## PtTa (Cmcm), +1.5% equibiaxial strain in (010)
PBEsol results
remark: without LO-TO splitting
top zone-centre optical mode: 184 1/cm

## CrNTi (P4/nmm)
HISS results
remark: without LO-TO splitting
top zone-centre optical mode: 660 1/cm

## Heusler Co2GeMn
r2SCAN results
remark: without LO-TO splitting
top zone-centre optical mode: 283 1/cm

## silver indium telluride (I-42m), +1% equibiaxial strain in (110), other strain components zero
PBEsol results
remark: without LO-TO splitting
top zone-centre optical mode: 211 1/cm
experiment: unstrained AgInTe2 (I-42d): highest zone-centre phonon 168 cm⁻¹ (far-infrared reflectivity)